- C54 TiSi2 (Fddd), -3.6% biaxial strain in the (001) plane: DFT (LDA) volume 12.7 Å³/atom; vs measured: unstrained TiSi2 (Fddd): volume = 14.14 Å³/atom (diffraction)
- TaZnGe2 (P4/mmm): PET-OMAD-S (machine-learned potential) volume 16.1 Å³/atom
- Hf2TiCoV4Ge4 (Amm2), at 15 GPa: PET-OMat-S (machine-learned potential) volume 14.4 Å³/atom
- Al2BPAs2 (P3m1), +0.5% biaxial strain in the (0001) plane: DFT-PBEsol volume 19.1 Å³/atom
- NaCaP (F-43m): SCAN volume 25.7 Å³/atom
- defect chalcopyrite CdAl2S4: PET-OMAD-S (machine-learned potential) volume 22.1 Å³/atom; vs measured: volume = 22.82 Å³/atom (diffraction)
- In2GaAsSb2 (P-4m2), at 8 GPa: AM05 volume 27.0 Å³/atom
- NaRhS2 (R-3m): PET-OMat-S (machine-learned potential) volume 21.6 Å³/atom
- HfTiMnIr (P4mm): DFT-PBEsol volume 14.8 Å³/atom
- H3F2 (P1): r2SCAN+D3(BJ) volume 11.1 Å³/atom
- In3PAs2 (P3m1): rev-vdW-DF2 volume 28.1 Å³/atom
- InAl3P2Sb2 (Cmm2): PET-OMAD-S (machine-learned potential) volume 25.6 Å³/atom